Computed values

Within HSE06+D3(BJ), Nb4Se3S5 (Cm) (Cm order with 50% unlike pairs) (remark: doubtful: it includes the strain energy of another functional's geometry) is found to have a ΔHf of -1.08 eV atom⁻¹.
PbZrN2 (lead zirconium nitride) (I-42d) was studied in DFT-HSE06, where its volume equals 18.5 Å3/atom.
Within DFT-HSE06, HfSn2NbS8 (hafnium tin niobium sulfide) (C2/m) is found to have a calculated E_gap of 0.00 eV.
Sc2PtGa (P4/mmm) was studied in r2SCAN+rVV10, where its volume equals 18.1 Å3/atom.
CuIrSnSe4 (Imma) was studied in DFT-PBEsol, where its calculated E_gap equals 0.19 eV.
Within rev-vdW-DF2, GaBr2 (gallium bromide) (C2/m) (at 1.5 GPa) is found to have a directionally averaged hole effective mass (harmonic mean) of 0.838 mₑ and a median photon energy of the optical transitions of 5.909 eV.
AuCuBi2O2Se2 (P-4m2) was studied in DFT-HSE06, where its calculated E_gap equals 0.80 eV.
Within DFT-r2SCAN, Sr2ZrSnO6 (strontium zirconium tin oxide) (P2_1/c) is found to have an effective mass of electrons of 0.57 mₑ.
Sn4PbHgSe6 (tin lead mercury selenide) (C2/m) was studied in DFT-PBEsol, where its ΔHf equals -0.39 eV atom⁻¹.
Within TASK, BeCd3Se2Te2 (Pmm2) is found to have a calculated E_gap of 2.01 eV.
Sn2GeSe3 (C2/c) was studied in DFT-PBEsol, where its volume equals 24.7 Å3/atom.
Within DFT-PBEsol, NbRu6Si5 (niobium ruthenium silicide) (Cmmm) is found to have a B0 of 268 GPa.
MgCePt2P2 (magnesium cerium platinum phosphide) (P-3m1) was studied in DFT-PBEsol, where its ΔHf equals -1.02 eV atom⁻¹.
Zr2Si (zirconium silicide) (I4/mcm) (+1.2% uniaxial strain along [110]) was studied in rVV10, where its electronic DOS in a window of about ±0.2 eV centered on the Fermi energy equals 0.518 states/eV per atom.
AlB2-type CrB2 (P6/mmm) (-1.5% biaxial strain in the (0001) plane) was studied in PBEsol+SOC, where its calculated E_gap equals 0.00 eV. Measurements on unstrained CrB2 (P6/mmm) find a band gap of 0 eV (a metal, no gap).
Sc6RuSe2 (scandium ruthenium selenide) (P-62m) (on the lattice of Sc6RuTe2) was studied in OFR2, where its electronic DOS in a window of about ±0.2 eV centered on the Fermi energy equals 1.054 states/eV per atom.
BaSrMnZn2As2O2 (I4mm) was studied in DFT-r2SCAN, where its unit-cell parameter a equals 4.180 Å, its lattice parameter c equals 19.12 Å, its density ρ equals 5.889 g cm⁻³, its average nearest-neighbor distance equals 2.434 Å, its shortest bond length from Sr to its first coordination sphere equals 2.621 Å and its maximum first-shell Sr–neighbour separation r_max equals 2.621 Å.
intermetallic HfMoFe (Imma) was studied in SevenNet-0 (machine-learned potential), where its G_Hill equals 40.09 GPa, its isotropic Young's modulus in the Voigt–Reuss–Hill (VRH) scheme equals 111.1 GPa, its polycrystalline Poisson's ratio ν (Hill average) equals 0.386, its longitudinal sound speed in the polycrystalline material equals 4.357 km/s, its transverse sound velocity vt of the polycrystalline aggregate equals 1.880 km/s and its Debye temperature ΘD from the average sound velocity equals 250.3 K.
Nb2Zr2Se7Te (Pm) was studied in PET-OMat-S (machine-learned potential) (remark: doubtful: it includes the strain energy of another functional's geometry), where its ΔHf equals -1.00 eV atom⁻¹.
Within DFT-r2SCAN, ZrTa3C4 (zirconium tantalum carbide) (C2/m) (+0.8% uniaxial strain along [100]) is found to have a calculated E_gap of 0.00 eV.
Within DFT-r2SCAN, MgLiCuGeSTe3 (P1) is found to have a median photon energy of the optical transitions of 4.157 eV.
Fe2AlB2 (Cmmm) (+0.8% biaxial strain in the (001) plane) was studied in CHGNet 0.3.0 (machine-learned potential), where its E_strain equals 0.807 meV atom⁻¹ and its direction-averaged in-plane stress σip (positive for tension) equals 1.716 GPa.
SnGeSeTe (R3m) (+3% uniaxial strain along [0001]) was studied in r2SCAN+rVV10, where its unit-cell parameter a equals 4.163 Å, its lattice parameter c equals 44.38 Å, its density ρ equals 5.952 g cm⁻³, its average nearest-neighbor distance equals 2.825 Å, its shortest bond length from Te to its first coordination sphere equals 2.822 Å and its maximum first-shell Te–neighbour separation r_max equals 3.393 Å.
intermetallic Ni5PtCu10 (Cmmm) was studied in EAM (force field), where its G_Hill equals 68.80 GPa, its isotropic Young's modulus in the Voigt–Reuss–Hill (VRH) scheme equals 179.1 GPa, its polycrystalline Poisson's ratio ν (Hill average) equals 0.301, its longitudinal sound speed in the polycrystalline material equals 4.876 km/s, its transverse sound velocity vt of the polycrystalline aggregate equals 2.599 km/s and its Debye temperature ΘD from the average sound velocity equals 383.5 K.
Within DFT-PBEsol, CaAgGe (calcium silver germanide) (P6_3/mmc) is found to have an electronic DOS in a window of about ±0.2 eV centered on the Fermi energy of 0.430 states/eV per atom, a G_Hill of 39.90 GPa, an isotropic Young's modulus in the Voigt–Reuss–Hill (VRH) scheme of 98.14 GPa, an elastic tensor component C11 of 157.6 GPa, an elastic tensor component C12 of 50.68 GPa and an elastic tensor component C13 of 36.96 GPa.
FeRu5Sn6 (C2/m) was studied in DFT-PBEsol, where its longitudinal sound speed in the polycrystalline material equals 5.033 km/s, its transverse sound velocity vt of the polycrystalline aggregate equals 2.603 km/s and its Debye temperature ΘD from the average sound velocity equals 324.7 K.
SrCuMg2F8 (Cmmm) was studied in DFT-PBEsol, where its volume equals 13.1 Å3/atom.
Ba2Y2O4IBr (P4mm) was studied in DFT-PBEsol, where its volume equals 22.6 Å3/atom.
Within optPBE-vdW, TiMnSe4 (titanium manganese selenide) (C2/m) is found to have an electronic DOS in a window of about ±0.2 eV centered on the Fermi energy of 0.381 states/eV per atom, a spin polarisation near the Fermi level of -10.59 % and a largest atomic spin magnetic moment of 2.861 μB.
Zr2S3Se (Pm) was studied in r2SCAN+D3(BJ), where its effective mass of electrons equals 0.61 mₑ.
Se (Pm-3m) (at 1.5 GPa) was studied in DFT-HSE06, where its electronic DOS in a window of about ±0.2 eV centered on the Fermi energy equals 0.389 states/eV per atom and its mean Fermi velocity ⟨vF⟩ equals 19.52 10⁵ m/s.
K2ZrTaO6 (potassium zirconium tantalum oxide) (Fm-3m) (+2.25% biaxial strain in the (001) plane, other dimensions held) was studied in TM, where its electronic DOS in a window of about ±0.2 eV centered on the Fermi energy equals 0.549 states/eV per atom.